CoPt in Pm-3m was studied in PW91, where its magnetic moment equals 1.14 μB per atom. Measurements on CoPt (P4/mmm) find a net moment of 1.2 μB/atom.
Within GGA-PBE, rhombohedral Bi2RuFeO6 in R3 ((0001) plane strained biaxially by -1%) is found to have a magnetic moment of 0.39 μB per atom.
Within PBE+D3(BJ), trigonal Mo2V2S7Te in P3m1 ((0001) plane strained biaxially by +1%) is found to have a magnetic moment of 0.12 μB per atom.
tetragonal RbMn2AsSe in I-4m2 was studied in LDA (remark: not the ground state), where its magnetic moment equals 1.55 μB per atom.
Within GGA-PBE, CoAg2Al2 in R-3m (spins alternating (0001) planes) is found to have a magnetic moment of 0.00 μB per atom.
Within r²SCAN, orthorhombic SrCoB3O7 in Cmme is found to have a magnetic moment of 0.00 μB per atom.
Within WC, tetragonal FePtNi6 in P4/mmm (-4.5% biaxial strain parallel to (001), zero out-of-plane strain) is found to have a magnetic moment of 0.77 μB per atom.
Within LDA, tetragonal PbCr2GeO6 in P4mm is found to have a magnetic moment of 0.40 μB per atom.
NiWO4 in P2/c (+1.5% uniaxial strain along [001]) was studied in GGA-PBEsol, where its magnetic moment equals 0.33 μB per atom.
trigonal CaMn2Se3 in P-3m1 was studied in HSE (remark: not the ground state), where its magnetic moment equals 1.67 μB per atom.
tetragonal Fe2Sb in P4/nmm was studied in WC, where its magnetic moment equals 1.57 μB per atom.
CdI2-type iron(II) iodide was studied in LDA, where its magnetic moment equals 1.33 μB per atom.
Within HSE, Pb2BiVO6 in P4/mmm (at 12 GPa) (remark: not the ground state) is found to have a magnetic moment of 0.11 μB per atom.
cubic CdNi3O4 in Pm-3m (-0.5% uniaxial deformation along [111]) was studied in LDA (remark: doubtful), where its magnetic moment equals 0.00 μB per atom.
Within GGA-PBEsol, cubic Laves phase NbCo2 (remark: doubtful) is found to have a magnetic moment of 0.01 μB per atom.
Within r²SCAN, PbV2F8 in I4/mmm is found to have a magnetic moment of 0.36 μB per atom.
TiFePtNi in Pmmm (on the lattice of MnFePtNi) was studied in GGA-PBE, where its magnetic moment equals 0.47 μB per atom.
Within GGA-PBEsol, tetragonal SrCdVO4 in I4mm is found to have a magnetic moment of 0.12 μB per atom.
Within GGA-PBE, tetragonal vanadium dioxide in P42/mnm (lattice parameters set to SnO2 values) is found to have a magnetic moment of 0.33 μB per atom.
Within GGA-PBE, orthorhombic PdNi2 in Immm (magnetic ordering: ferromagnetic) is found to have a magnetic moment of 0.57 μB per atom.
MgMnGeO4 in Pnma was studied in r²SCAN, where its magnetic moment equals 0.00 μB per atom.
hexagonal CoAg2Cu in P-6m2 was studied in GGA-PBE, where its magnetic moment equals 0.43 μB per atom.
Within r²SCAN, orthorhombic RbNa2MnO3 in Pnma is found to have a magnetic moment of 0.57 μB per atom.
Within GGA-PBE, tetragonal Ti3MoRuCo in P4mm ((001) plane strained biaxially by +1%) is found to have a magnetic moment of 0.05 μB per atom.